First-principles data

PBEsol predicts that the (001) facet of CrIr₃ (Pmmn) (9.3 Å thin film) has a mean density of states in a window of roughly ±0.2 eV centred on E_F of 1.384 states/eV per atom. r²SCAN predicts that Fe₄CoGa (Cm) has an average bond length from Co to its 12 closest atoms of 2.607 angstrom and an average bond length from Fe to its 12 closest atoms of 2.613 angstrom. r²SCAN gives Hg substituting for Zn (next to 4 Ta and 8 Zn) in TaCuZn2 (P4mm) (1 in 16) a cell parameter a of 2.829 angstrom, a lattice parameter c of 7.212 angstrom, an average distance from the dopant site to its 12 nearest neighbors of 2.835 angstrom and a relative variation of the volume per atom of 1.657 %. HSE06 predicts that Pb substituting for In (site 4 of 6) in In2PSb (Pm) (1 in 12) has an energy of substitution of 1.4 eV. HSE06 gives a Pb_In center in InGa₂As₃ (C222₁) (sublattice concentration 1/4) a calculated energy gap between occupied and unoccupied states of 0.000 eV. r2SCAN+rVV10 gives LaTiP2O8 (C2) a largest local magnetic moment (spin contribution) of 0.743 Bohr magnetons. HSE06 predicts that Li substituting for Zn in ZnTa2N4 (I41/amd) (1 in 4) (remark: doubtful: it includes the strain energy of another functional's geometry) has an energy of substitution of 1.0 eV. PBEsol predicts that the (001) facet of VSiO₃ (C2/c) (9.9 Å thin film) (remark: not the ground state) has a surface energy σ of 0.9 J m⁻². r²SCAN gives Pd₆Pt₂In (Immm) a V/N of 15 A^3/atom. optB88-vdW gives the (112̄0) facet of IrRhCoCu (P3m1) (7.9 Å thin film) a mean density of states in a window of roughly ±0.2 eV centred on E_F of 1.292 states/eV per atom, a spin polarisation near the Fermi level of -13.70 % and a largest local magnetic moment (spin contribution) of 1.791 Bohr magnetons. PBEsol predicts that Rh substituting for Ge (site 2 of 2) in GeS2 (Fdd2) (1 in 12) has a total spin moment per cell of 1 Bohr magnetons and a largest local magnetic moment (spin contribution) of 0.297 Bohr magnetons. LDA predicts that SiBiTe3 (P-31m) has a calculated band-gap energy of 0.5 eV. Experiment gives SiBiTe3 (R-3) a band gap of 0.25 eV (infrared absorption edge). r²SCAN gives a neutral Bᵢ center in Mn₂Fe₂Co (I4/mmm) (supercell size: 25 atoms) (remark: doubtful) a mean density of states in a window of roughly ±0.4 eV centred on E_F of 0.589 states/eV per atom, a spin polarisation near the Fermi level of 5.59 %, a total spin moment per cell of 47.66 Bohr magnetons and a largest local magnetic moment (spin contribution) of 3.069 Bohr magnetons. PBEsol+DMFT gives the (112̄0) facet of Co₂Cu₃Al₂ (R3m) (3.9 Å thin film) a maximum dynamically screened moment of a d shell in the paramagnetic state of 1.655 Bohr magnetons, a max. instantaneous d moment of 1.867 Bohr magnetons and a quasiparticle mass renormalization of 3.777. LDA predicts that the (010) facet of YNbN₂ (Pnma) (6.5 Å thin film) (remark: doubtful: it includes the strain energy of another functional's geometry) has a surface energy σ of 2.5 J m⁻². GW (G0W0 from r2SCAN) gives a Te_Se center in MgCd₂SSe₂ (Cmc2₁) (sublattice concentration 1/12) a calculated largest spacing between adjacent energy levels near the Fermi level of 2.430 eV and a calculated energy gap between occupied and unoccupied states of 2.430 eV. PBEsol gives the (311) facet of L12 Ni₃Ge (Pm3̄m) (5.3 Å thin film) a calculated band-gap energy of 0.0 eV. HISS predicts that a 2D slab of Sn₂HfF₈ has a calculated largest spacing between adjacent energy levels near the Fermi level of 6.317 eV and a calculated energy gap between occupied and unoccupied states of 6.317 eV. r2SCAN+D3(BJ) predicts that AgGeSeS₂ (C2/m) has an avg. interlayer spacing of 9.915 angstrom. r²SCAN gives Li₃AgPb₄Te₄F₄ (I4̄2m) a conduction-band effective mass of 0.33 m₀. PBEsol+D3(BJ) gives Rb6TeSe5 (P31m) (remark: doubtful: it includes the strain energy of another functional's geometry) an E_f of -0.9 eV atom⁻¹. r²SCAN predicts that a Cu_Pt center in BaPtP₂ (P2/m) (sublattice concentration 1/8) has an energy of substitution of 1.9 eV. HSE06 predicts that the (001) facet of NaLiTe (Pnma) (8.3 Å thin film) has an ionization energy of 4.4 eV. PBEsol gives the (110) facet of Ti₃InAl₂ (P4/mmm) (6.1 Å thin film) a WF of 4.2 eV.